Simulation summary

YRu (space group P6<sub>3</sub>/mmc) was studied in HSE06, where its density of states within about 0.2 eV of the Fermi level equals 0.352 states/eV per atom and its mean Fermi velocity equals 7.599 10⁵ m/s.
Within GW (G0W0 from HSE06), Sc<sub>2</sub>InN<sub>3</sub> (space group I4/mmm) (+0.75% biaxial strain in the (001) plane) is found to have a calculated band gap of 1.72 eV.
Sn<sub>6</sub>STe<sub>5</sub> (space group C2/m) (on the lattice of Pb6STe5) was studied in HSE06, where its calculated smallest direct gap equals 0.294 eV.
Within PET-OMat-S (machine-learned potential), Ag2CdSnS4 (space group Pm) (+3% uniaxial strain along [100]) is found to have a volume of 25.8 Å³/atom.
NbAlC (space group P4/nmm) was studied in PET-MAD-S 1.6 (machine-learned potential) (remark: without LO-TO splitting), where its top optical phonon equals 733 cm-1.
BaSr<sub>2</sub>S<sub>3</sub> (space group Immm) was studied in HLE16, where its mean electronic relative permittivity equals 3.843 and its long-wavelength refractive index (mean over directions) equals 1.960.
Within r2SCAN, LaIrRh (space group Imma) is found to have a volume of 18.9 Å³/atom.
Ta<sub>5</sub>MoPt<sub>2</sub> (space group P-4m2) was studied in r2SCAN, where its bulk modulus equals 245 GPa.
Within PBEsol, V<sub>4</sub>WRu (space group Cmmm) (-3% biaxial strain in the (001) plane) is found to have a density of states within about 0.2 eV of the Fermi level of 0.497 states/eV per atom, an energy relative to the unstrained cell of 32.92 meV/atom and a mean in-plane stress, positive in tension of -13.91 GPa.
Within r²SCAN+D3(BJ), RbTlCuAuI<sub>4</sub> (space group C2) (remark: doubtful) is found to have a mean electron mass of 1.44 m_e.
Within r2SCAN, ordered Hf<sub>0.5</sub>Ti<sub>0.5</sub>Se<sub>2</sub> (space group Pmn2<sub>1</sub>) (on the lattice of HfTiS4) is found to have a density of states within about 0.4 eV of the Fermi level of 0.229 states/eV per atom.
SnTe (space group P42/mmc) (on the lattice of PtTe) was studied in HSE06, where its mean Fermi velocity equals 6.735 10⁵ m/s.
Within r2SCAN, RbHS (space group P21/m) is found to have a static permittivity of 5.8.
Within PET-OMat-S (machine-learned potential), BiInSe<sub>3</sub> (space group P2<sub>1</sub>/m) is found to have a volume of 29.5 Å³/atom.
A15 Mo<sub>3</sub>Ga was studied in PBEsol, where its bulk modulus equals 250 GPa.
Within r2SCAN, ReNbB<sub>2</sub> (space group Amm2) (remark: without LO-TO splitting) is found to have a top optical phonon of 700 cm-1.
La<sub>2</sub>RhPd (space group Amm2) was studied in PBEsol, where its calculated band gap equals 0.00 eV.
Within PET-OMAD-S (machine-learned potential), PdCu<sub>4</sub>Bi (space group F-43m) is found to have a shear modulus (Hill average) of 33.86 GPa, a Young's modulus (Hill average) of 93.37 GPa, an elastic constant C11 of 165.6 GPa, an elastic constant C12 of 109.5 GPa, an elastic constant C44 of 38.44 GPa and a Poisson's ratio (Hill average) of 0.379.
YCuRh<sub>2</sub>C (space group P4/mmm) was studied in PBEsol, where its energy of formation equals -0.24 eV/atom.
Within r²SCAN-L, MnGa<sub>2</sub>Al<sub>6</sub> (space group P-62m) is found to have a calculated band gap of 0.00 eV.
Within PBEsol, Ti2Ag2Cu2InAl (space group #115) is found to have a volume of 15.4 Å³/atom.
Within PBEsol, Zr<sub>2</sub>CoSi<sub>2</sub> (space group C2/m) (+0.8% uniaxial strain along [010]) (remark: without LO-TO splitting) is found to have a top optical phonon of 422 cm-1.
Within PBE0, rock salt magnesium selenide (space group Fm-3m) (at 6 GPa) is found to have a calculated smallest direct gap of 4.824 eV. In the lab, MgSe (zinc blende, F-43m) at ambient pressure shows a band gap of 4.05 eV (300 K).
Within optB88-vdW, fluorite-type SrCl2 (space group Fm-3m) is found to have a volume of 28.6 Å³/atom. Measurements on SrCl2 (Fm-3m) find a volume of 28.30 Å³/atom (diffraction).
Rb<sub>2</sub>HfIBr<sub>5</sub> (space group I4mm) (+1.5% shear strain between [110] and [001]) was studied in PET-OMat-S (machine-learned potential) (remark: doubtful: this method may have relaxed the cell to another structure than the given one), where its energy relative to the unstrained cell equals -2.184 meV/atom and its shear stress equals 0.028 GPa.
Within LDA, FeIr7 (space group Fm-3m) (at 20 GPa) (remark: not the ground state; doubtful) is found to have a density of states within about 0.2 eV of the Fermi level of 1.054 states/eV per atom.
In<sub>6</sub>Al<sub>2</sub>O (space group Fm-3m) was studied in PBEsol, where its energy of formation equals -0.03 eV/atom.
ZrTi<sub>2</sub>Ag (space group P4/mmm) was studied in EAM (force field), where its shear modulus (Hill average) equals 28.70 GPa, its Young's modulus (Hill average) equals 78.56 GPa, its elastic constant C11 equals 132.4 GPa, its elastic constant C12 equals 68.37 GPa, its elastic constant C13 equals 96.81 GPa and its elastic constant C33 equals 110.4 GPa.
Rb2K2CdSb2 (space group R-3m) was studied in r2SCAN, where its hole mass (harmonic mean over directions) equals 1.486 m_e.
ordered In<sub>0.375</sub>Ga<sub>0.625</sub>Se<sub>0.625</sub>S<sub>0.375</sub> (space group P3m1) (at 1 GPa) was studied in rVV10, where its volume equals 25.4 Å³/atom.
ordered TiPtGe<sub>0.5</sub>Si<sub>0.5</sub> (space group P-4m2) (-2.4% biaxial strain in the (001) plane) was studied in TPSS, where its volume equals 16.9 Å³/atom.
Within HSE06, Sc<sub>4</sub>AsP<sub>2</sub>Bi (space group P2/m) is found to have an energy of formation of -1.42 eV/atom.